DFT results

We ran M11-L on Hg$_3$SbS$_4$ (P-43m, no. 215) and found that its D(E) averaged from about 0.2 eV below to about 0.2 eV above E$_F$ is 0.712 states/eV per atom. When VSSe (P3m1, no. 156) (lattice parameters set to HfSSe values) is calculated with r2SCAN+rVV10, the net spin moment is 0.37 μB per atom. When Cu$_2$InGaTe$_4$ (I-4, no. 82) (+0.75% equibiaxial strain in (110)) is calculated with PBE0, the theoretical band gap E$_g$ is 1.64 eV. When Cu2InGaTe4 (alloy, I-42d) is measured, the band gap is 1.27 eV (film, optical absorption). We ran r²SCAN on CaNiGeSi$_2$ (I4mm, no. 107) and found that its resistivity ρ at 300 K is 23.5 μΩ-cm. When Ca$_3$SeC$_3$ (Cmmm, no. 65) is calculated with r²SCAN (remark: without LO-TO splitting), the highest optical phonon frequency at Γ is 1681 cm-1. We ran GGA-PBEsol on ordered In$_{0.75}$Al$_{0.25}$As (R3m, no. 160) and found that its formation energy is -0.24 eV per atom. When ZnTlAlSe2STe (P1) is calculated with GGA-PBEsol, the V/N is 26.1 Å³/atom. We ran SCAN+rVV10 on Nb$_2$Os (P-3m1, no. 164) and found that its D(E) averaged from about 0.2 eV below to about 0.2 eV above E$_F$ is 0.372 states/eV per atom. We ran SevenNet-0 (machine-learned potential) on MgAu2ZnAl (P3m1) and found that its V/N is 18.8 Å³/atom. When Bi$_{12}$SnO$_{20}$ (I23, no. 197) is calculated with MACE-MPA-0 (machine-learned potential), the lowest optical phonon frequency at Γ (imaginary shown as negative) is 40.70 cm-1. When AuTlBr4 (C2/m) (-2.25% biaxial strain in the (010) plane, other dimensions held) is calculated with r2SCAN+rVV10 (remark: without LO-TO splitting), the highest optical phonon frequency at Γ is 245 cm-1. We ran DFT-LDA on LaAgOSe (P4/nmm) and found that its formation energy is -2.15 eV per atom. When Sn5PbO8 (P-1) is calculated with HSE, the theoretical band gap E$_g$ is 2.01 eV. We ran GGA-PBEsol on CaPt2GaGe (I4mm) and found that its theoretical band gap E$_g$ is 0.00 eV. We ran PET-OMat-S (machine-learned potential) on AgInSiSe$_4$ (I-4, no. 82) and found that its C44 is 21.58 GPa, its Poisson's ratio from the Hill-averaged bulk and shear moduli is 0.249, its speed of sound (longitudinal, polycrystalline) is 3.119 km/s, its polycrystalline transverse sound velocity is 1.804 km/s and its Debye temperature from elastic constants is 199.0 K. We ran HSE on zinc orthosilicate-III (Pnma, no. 62) (+0.5% equibiaxial strain in (010)) and found that its theoretical band gap E$_g$ is 4.70 eV. In experiments on unstrained Zn2SiO4 (willemite, R-3), the band gap is 5.4 eV. When Cs$_2$HOCl (P2$_1$/m, no. 11) (lattice parameters set to Rb$_2$HOCl values) is calculated with B1WC, the theoretical band gap E$_g$ is 5.38 eV. We ran rVV10 on HfS2Se2Ta (P2/m) and found that its D(E) averaged from about 0.4 eV below to about 0.4 eV above E$_F$ is 0.411 states/eV per atom. We ran GGA-PBEsol on NaSnH (P2$_1$/m, no. 11) and found that its V/N is 20.8 Å³/atom. When vulcanite cupric telluride (+4.5% equibiaxial strain in (001)) is calculated with r2SCAN+D3(BJ), the D(E) averaged from about 0.2 eV below to about 0.2 eV above E$_F$ is 0.442 states/eV per atom, the mean magnitude of the group velocity on the Fermi surface is 5.917 10⁵ m/s and the mean in-plane stress (negative in compression) is 2.791 GPa. We ran HSE on NaScO$_2$ (I-42d, no. 122) (remark: without LO-TO splitting) and found that its highest optical phonon frequency at Γ is 694 cm-1. When Ag$_2$AsOF$_5$ (Imm2, no. 44) is calculated with GGA-PBEsol, the formation energy is -1.43 eV per atom. We ran HSEsol on Zr$_2$CoIr$_3$In$_2$ (C222, no. 21) (+1% equibiaxial strain in (010)) and found that its D(E) averaged from about 0.2 eV below to about 0.2 eV above E$_F$ is 0.199 states/eV per atom, its E$_{strained}$ − E$_{unstrained}$ is 3.047 meV atom⁻¹ and its mean in-plane stress (negative in compression) is 3.002 GPa. When TiIr$_2$Zn (P4/mmm, no. 123) is calculated with GGA-PBEsol, the compression modulus is 250 GPa.